Computed values

Task: estimate the r2SCAN+D3 result for gallium tribromide in #14.
Answer: lattice constant a 8.855 Å, lattice constant b 5.599 Å, lattice constant c 10.975 Å and cell angle β 107.81 degrees

Q: What does r2SCANh give for hcp Hf in P63/mmc?
A: The bulk modulus is 112 GPa.
In experiments on Hf (P63/mmc), the bulk modulus is 110 GPa (hexagonal).

Q: What does r2SCAN+D3 give for BaLa₂ZnO₅ in #140?
A: The volume is 15.2 Å³/atom.
Experimentally, it has a volume of 15.38 Å³/atom (diffraction).

Task: estimate the PBE+D3 result for cubic nickel oxide (remark: D3 may have made this false; in its own antiferromagnetic order).
Answer: net moment 0.00 μB/atom

Q: What does DFT-PBE give for CaC2-type LuC2 in I4/mmm?
A: The lattice constant a is 3.578 Å and the lattice constant c is 6.051 Å.
Experiment gives it a = 3.563, c = 5.964 Å (CaC2 type, 297 K, neutron diffraction).

Task: estimate the PBE+U result for orthorhombic cobalt monophosphide.
Answer: volume 11.5 Å³/atom
Experimentally, CoP (Pnma) has a volume of 11.66 Å³/atom (diffraction).

Q: What does PBE+D3 give for zinc-blende GaN in F-43m?
A: The lattice constant a is 4.517 Å.
As measured, GaN (F-43m) has a = 4.52 Å (3C, 298 K).

Task: estimate the DFT-PBEsol result for rubidium cobalt fluoride in #221 (remark: in its own antiferromagnetic order).
Answer: net moment 0.00 μB/atom

Task: estimate the DFT-r2SCAN result for witherite (barium carbonate) in #62.
Answer: energy of formation -2.45 eV/atom
Experiment gives it a formation enthalpy of -1213 kJ/mol (at 298 K).

Q: What does PBE0 give for manganese tungstate in #13 (remark: in its own antiferromagnetic order)?
A: The net moment is 0.00 μB/atom.

Q: What does DFT-PBE give for Na2CdGe2Se6 in Cc?
A: The volume is 29.1 Å³/atom.
In the lab, it shows a volume of 27.11 Å³/atom (296 K, diffraction).

Q: What does DFT-HSE06 give for rock-salt BaO in Fm-3m?
A: The volume is 21.2 Å³/atom.

Task: estimate the r2SCAN, Reuss's bound, as under hydrostatic pressure result for crednerite CuMnO₂.
Answer: bulk modulus 111 GPa
Experimentally, it has a bulk modulus of 116 GPa (monoclinic distorted delafossite, powder, synchrotron XRD in diamond anvil cell).

Q: What does DD-r2SCANH with spin-orbit coupling give for Tl₂BiP₂S₇ in #15 (on the r2SCAN+rVV10 structure)?
A: The calculated band gap is 2.53 eV.

Task: estimate the r2SCAN+D3 result for barium nickel fluoride in #36.
Answer: lattice constant a 4.156 Å, lattice constant b 14.319 Å and lattice constant c 5.761 Å
In experiments on it, a = 4.159, b = 14.492, c = 5.808 Å (296 K, diffraction, on the paper's own axes).

Q: What does r2SCAN+D4 give for uranium tetraboride in #127?
A: The volume is 10.0 Å³/atom.
Measurements on it find a volume of 9.96 Å³/atom (diffraction).

Q: What does mTASK give for Tl2Cu2SnS4 in Ibam (on the r2SCAN structure)?
A: The calculated least direct gap is 1.29 eV.

Task: estimate the PBE+D3 result for cubic BaSnO3 in Pm-3m.
Answer: bulk modulus 142 GPa
Measurements on it find a bulk modulus of 176 GPa (cubic perovskite, powder, 300 K, high-pressure synchrotron x-ray diffraction).

Q: What does r2SCAN+D3 give for double perovskite Ca₂AlNbO₆?
A: The lattice constant a is 5.342 Å, the lattice constant b is 5.408 Å, the lattice constant c is 9.266 Å and the cell angle β is 125.07 degrees.
In experiments on it, a = 5.377, b = 5.416 Å (295 K, neutron powder diffraction, on the paper's own axes).

Q: What does optB88-vdW give for hcp terbium in #194 (remark: 4f moments left out)?
A: The spin moment of Tb is 0.00 μB.
Experimentally, Tb (P63/mmc) has an ordered moment of 9.5 μB (hcp, for Tb, neutron diffraction).

Q: What does HSE06+D3 give for alpha-tin selenide in #62?
A: The lattice constant a is 11.242 Å, the lattice constant b is 4.092 Å and the lattice constant c is 4.384 Å.
In experiments on SnSe (Pnma), a = 11.48 Å (orthorhombic Pnma, Pnma setting, powder X-ray diffraction, on the paper's own axes).

Task: estimate the r2SCANh result for Sn₄As₃ in #166 (remark: the same as without the splitting, since it is a metal in r²SCANh).
Answer: highest phonon at Γ with LO-TO splitting 178 cm⁻¹

Q: What does SCAN give for Th2S3 in Pnma?
A: The net moment is 0.00 μB/atom.

Q: What does DFT-PBE give for TiAu₂ in #139 (remark: in its own antiferromagnetic order)?
A: The net moment is 0.00 μB/atom.